Nb4CrFe3 in P4/mmm / PET-OMat-S (machine-learned potential) (remark: without LO-TO splitting) / highest Γ-point phonon frequency: 272 cm-1
rhombohedral La₄Ti₃O₁₂ in R-3, -0.8% (0001) biaxial strain / GGA-PBEsol (remark: doubtful) / harmonic average of the effective mass of holes over crystal directions: 1.355 m0
Au3Cu in Pm-3m / EAM (force field) / atomic volume: 15.3 Å³ per atom; vs lab value: volume = 15.76 Å³/atom (diffraction)
tetragonal TlHBr₂ in I4/mcm, sheared by +4.5% between the [110] and [001] axes / HSEsol / calculated minimum direct energy gap: 3.309 eV / harmonic average of the effective mass of holes over crystal directions: 0.599 m0
SnC in R-3m, on the lattice of GeC / TPSS / density of electronic states g(E) within roughly 0.2 eV on either side of the Fermi level: 0.141 states/eV per atom
tetragonal Rb₂Cd₂AsBi in P4mm / MVS / calculated E_gap: 0.82 eV
hexagonal Sr₂NiAu in P6₃/mmc / r²SCAN / formation energy: -0.35 eV atom⁻¹
tetragonal MoNiCuAl in P4mm / GGA-PBEsol (remark: doubtful) / lattice parameter c: 6.861 angstrom